DFT results

In experiments on CaTiO3 (orthorhombic perovskite, Pnma), the smallest direct gap is 3.5 eV (Gamma-Gamma, approximate). When cubic calcium titanate is calculated with PBE0, the theoretical lowest direct band-gap energy E_dir is 4.653 eV.

When BeNaAgF4 (space group P63, no. 173) is calculated with HSE06@PBE, the theoretical lowest direct band-gap energy E_dir is 4.607 eV.

Experiment gives unstrained YNbO4 (monoclinic fergusonite, C2/c) a band gap of 4.56 eV (powder, 300 K, diffuse reflectance). When YNbO4 (space group P21/c) (+2.4% biaxial strain in the (001) plane) is calculated with mBJ, the theoretical lowest direct band-gap energy E_dir is 2.969 eV.

We ran HSE06@PBE on ZnPbSe2 (space group P3m1, no. 156) and found that its theoretical lowest direct band-gap energy E_dir is 1.413 eV.

We ran DFT-PBEsol on Hg4Te2SeS (space group Cm) and found that its theoretical lowest direct band-gap energy E_dir is 1.163 eV.

When ordered AlTe0.5Se0.25S0.25 (space group P3m1, no. 156) (at 4 GPa) is calculated with HSE06@PBE, the theoretical lowest direct band-gap energy E_dir is 1.974 eV.

When Mg6S5Se (space group P3m1, no. 156) (+2% biaxial strain in the (10-10) plane) is calculated with PBE0@PBE, the theoretical lowest direct band-gap energy E_dir is 4.165 eV.

In experiments on GeO2 (rutile, P42/mnm) at ambient pressure, the band gap is 4.68 eV. We ran r2SCAN+D3(BJ) on GeO2 (germanium dioxide) (space group P6222, no. 180) (at 6 GPa) and found that its theoretical lowest direct band-gap energy E_dir is 4.447 eV.

We ran DFT (LDA) on AlIn2P2As (space group P3m1, no. 156) (at 0.5 GPa) and found that its theoretical lowest direct band-gap energy E_dir is 0.624 eV.

When ZnSn2O3 (space group Cmm2, no. 35) is calculated with PBE+D3(BJ)+U, the theoretical lowest direct band-gap energy E_dir is 1.356 eV.

In the lab, CdTe (F-43m) shows a band gap of 1.44 eV (298 K). When CdTe (space group P6422) is calculated with HSE06@PBE, the theoretical lowest direct band-gap energy E_dir is 0.898 eV.

Measurements on unstrained GaN (2H, P63mc) find a band gap of 3.44 eV (direct). We ran GW (G₀W₀@PBE) on wurtzite gallium nitride (-1% biaxial strain in the (0001) plane) and found that its theoretical lowest direct band-gap energy E_dir is 2.900 eV.

In experiments on unstrained TiO2 (anatase, I41/amd), the smallest direct gap is 3.5 eV. We ran DFT (LDA) on anatase TiO2 (space group I41/amd) (+1% biaxial strain in the (001) plane) and found that its theoretical lowest direct band-gap energy E_dir is 2.302 eV.

When ZnO (F-43m) is measured, the band gap is 3.27 eV (zinc blende). When ZnO (zinc oxide) (space group F-43m, no. 216) is calculated with HSE06@PBE, the theoretical lowest direct band-gap energy E_dir is 2.351 eV.

Experimentally, SiO2 (P42/mnm) at ambient pressure has an optical gap of 8.75 eV (single crystal, 290 K, optical absorption threshold). When alpha-cristobalite SiO2 (space group P43212) (at 7.5 GPa) is calculated with DFT (LDA), the theoretical lowest direct band-gap energy E_dir is 5.600 eV.

We ran DFT-PBEsol on SnAl2SrO6 (space group I-42m, no. 121) (at 2 GPa) and found that its theoretical lowest direct band-gap energy E_dir is 0.923 eV.

We ran GW (G₀W₀@PBE) on NaCsHI (space group P4mm, no. 99) and found that its theoretical lowest direct band-gap energy E_dir is 5.440 eV.

In the lab, Sn3N4 (γ, spinel, Fd-3m) shows a band gap of 1.6 eV (direct, approximate). We ran B3LYP on Sn3N4 (tin nitride) (space group I-43d, no. 220) and found that its theoretical lowest direct band-gap energy E_dir is 1.464 eV.

Measurements on unstrained Si3N4 (Fd-3m) find a band gap of 5.05 eV. We ran HSE06@PBE on gamma-silicon nitride (space group Fd-3m, no. 227) (+0.75% biaxial strain in the (001) plane) and found that its theoretical lowest direct band-gap energy E_dir is 4.620 eV.

When ordered Hg0.25Zn0.75Te (space group Amm2, no. 38) is calculated with DFT-PBEsol, the theoretical lowest direct band-gap energy E_dir is 0.499 eV.

Experimentally, unstrained PbTe (rocksalt, Fm-3m) has a smallest direct gap of 0.32 eV (300 K). We ran GW (G₀W₀@PBEsol) on rock-salt PbTe (space group Fm-3m) (+0.5% biaxial strain in the (001) plane) and found that its theoretical lowest direct band-gap energy E_dir is 1.070 eV.

We ran hybrid DFT (HSE06) on ordered Li2Zr0.5Ti0.5SiO5 (space group P4mm, no. 99) (-1.2% biaxial strain in the (001) plane) and found that its theoretical lowest direct band-gap energy E_dir is 5.558 eV.

We ran hybrid DFT (HSE06) on ordered Sc0.5In0.25Al0.25N (space group Pmmm, no. 47) and found that its theoretical lowest direct band-gap energy E_dir is 2.006 eV.

When Al2GaPAs2 (space group I-4m2, no. 119) (+2% biaxial strain in the (001) plane) is calculated with GW (G₀W₀@PBE), the theoretical lowest direct band-gap energy E_dir is 1.792 eV.